Stillinger-Weber (force field) gives Zn₄CdSe₅ [R3m] (-1.5% biaxial strain in the (0001) plane) a volume per atom of 23.3 Å3/atom.
PET-OMAD-S (machine-learned potential) predicts that Na2BaSrSb2 [P-4m2] (on the lattice of Na2BaSrAs2) (remark: without LO-TO splitting) has a maximum zone-center phonon frequency (no LO-TO splitting) of 186 cm^-1.
revTPSS gives NbFeP [F-43m] a volume per atom of 13.9 Å3/atom.
TM gives Ba₂SbO₆ [Fm-3m] (remark: doubtful: a missing or small moment may come from starting with too little spin, or none) a density of states within about 0.2 eV of the Fermi energy of 1.450 states/eV per atom.
rVV10 predicts that Ca₂Ba₂IBr₇ [Cm] has a formation energy from the elements of -2.32 eV per atom.
optB88-vdW predicts that Rb₄ClBr₃ [Pm-3m] has a formation energy from the elements of -2.10 eV per atom.
hybrid DFT (HSE06) gives hcp Au [P6₃/mmc] (+1% uniaxial strain along [11-20], other dimensions held) (remark: doubtful: the k-mesh, or the interpolation on it, may be too coarse) an E_strained − E_unstrained of 0.545 meV/atom and a uniaxial stress (tension positive) of 1.451 GPa.
DFT (r2SCAN) predicts that WCaBa₂O₆ [C2/m] has a formation energy from the elements of -3.07 eV per atom.
rVV10 gives MoN₂F₄ [P-1] a volume per atom of 16.1 Å3/atom.
DFT (PBEsol) gives Cu₃Na₂KP₂ [R-3m] a reciprocal of the direction-averaged inverse hole effective mass of 0.271 m0, a polycrystalline shear modulus in the Voigt-Reuss-Hill approximation of 24.36 GPa, an aggregate Young's modulus Y (VRH) of 60.37 GPa, an elastic stiffness coefficient c11 of 71.24 GPa and an elastic stiffness coefficient c12 of 20.70 GPa.
DFT (PBEsol) predicts that InTlRbCsO₄ [P2/m] has a bulk elastic modulus of 86 GPa.
PET-OMat-S (machine-learned potential) predicts that chalcopyrite InCuSe₂ (at 4 GPa) has a volume per atom of 23.8 Å3/atom. Experiment gives InCuSe2 (I-42d) at ambient pressure a volume of 24.30 Å³/atom (293 K, diffraction).
evGW0@r²SCAN predicts that In₃ScO₆ [Pmn2₁] has a calculated bandgap of 2.78 eV.
DFT (r2SCAN) predicts that CoMo₂ [I4/mcm] has a formation energy from the elements of 0.12 eV per atom.
hybrid DFT (HSE06) predicts that KIrSe2 [P-3m1] has a calculated bandgap of 2.01 eV.
PET-OMat-S+D3(BJ) (machine-learned potential) predicts that Ga₃InSb₄ [P-43m] (remark: without LO-TO splitting) has a maximum zone-center phonon frequency (no LO-TO splitting) of 211 cm^-1.
BEEF-vdW predicts that Zn₂PtY₃ [P4/mmm] has a lowest zone-center optical phonon frequency (negative if imaginary) of 64.29 cm^-1.
SCAN+rVV10 predicts that AuYSe₂ [R-3m] has a volume per atom of 29.7 Å3/atom.
DFT (PBEsol) predicts that Cu₃Pd [P6₃/mmc] has a density of states within about 0.2 eV of the Fermi energy of 0.341 states/eV per atom and a ΔE relative to I4/mmm of 0.19 meV/atom.
DFT (r2SCAN) gives Nb₅TaS₆ [P-31m] (+3% biaxial strain in the (0001) plane, other dimensions held) a mean nearest-neighbour distance of 2.558 Å, a smallest first-neighbour distance of niobium of 2.562 Å and a longest Nb–X distance (X = first-shell neighbor) of 2.575 Å.
DFT (PBEsol) predicts that LaCN₂Br [P2₁/m] has a static relative permittivity of 14.2.
r²SCAN+D3(BJ) gives HfGe₃S₂Se₆ [Pm] a volume per atom of 23.1 Å3/atom.
WC gives Al₂O₃ [R3m] a calculated bandgap of 3.97 eV. Measurements on Al2O3 (R-3c) find a band gap of 9.6 eV (XPS valence edge plus core-level electron energy loss onset).
optB88-vdW gives Pt3Ag2 [C2/m] a density of states within about 0.4 eV of the Fermi energy of 0.856 states/eV per atom.